Computed values

crystal; space group; case; functional; result; lab value
BaAl4O7; Pmn21; Ga substituting for Al (site 2 of 2), 6.25% Ga; GW (G0W0 from r²SCAN); "calculated largest Eg near the Fermi energy 6.881 eV; calculated E_LUMO − E_HOMO 6.881 eV"; -
Cd3Hg2S4Se; F222; -; MS0; "calculated largest Eg near the Fermi energy 0.423 eV; calculated E_LUMO − E_HOMO 0.423 eV"; -
Li2HgSnTe4; I-42m, No. 121; -; DD-RSH-CAM; "calculated largest Eg near the Fermi energy 1.275 eV; calculated E_LUMO − E_HOMO 1.275 eV"; -
Ba4MnTaO8; Cmmm, No. 65; neutral vacant barium site (VBa) (site 1 of 2), 28-atom cell; HSE06; "calculated largest Eg near the Fermi energy 2.050 eV; calculated E_LUMO − E_HOMO 2.050 eV; net spin magnetic moment per cell 6 Bohr magnetons; largest atomic spin magnetic moment 2.941 Bohr magnetons"; -
MgZnS2; P-4m2, No. 115; copper dopant on a magnesium site (CuMg), 1 in 8; r2SCAN; "calculated largest Eg near the Fermi energy 2.618 eV; calculated E_LUMO − E_HOMO 0.000 eV"; -
Bi2SO6; C2/c, No. 15; hydrogen dopant on an oxygen site (HO) (site 1 of 3), 2.78% H; vdW-DF-C09; "calculated largest Eg near the Fermi energy 2.116 eV; calculated E_LUMO − E_HOMO 0.420 eV"; -
In3Ga5N8; Cm, No. 8; germanium dopant on an indium site (GeIn) (site 2 of 3), 1 in 6; r²SCAN+D3(BJ); "calculated largest Eg near the Fermi energy 1.258 eV; calculated E_LUMO − E_HOMO 0.000 eV"; -
TiO2-II; -; silver dopant on a titanium site (AgTi), 12.5% Ag; DD-r²SCANH; "calculated largest Eg near the Fermi energy 1.792 eV; calculated E_LUMO − E_HOMO 1.147 eV; net spin magnetic moment per cell 1 Bohr magnetons; largest atomic spin magnetic moment 0.371 Bohr magnetons"; TiO2 (Pbcn): band gap = 3.18 eV (powder, nanostructure, valence-loss EELS and UV-VIS diffuse reflectance)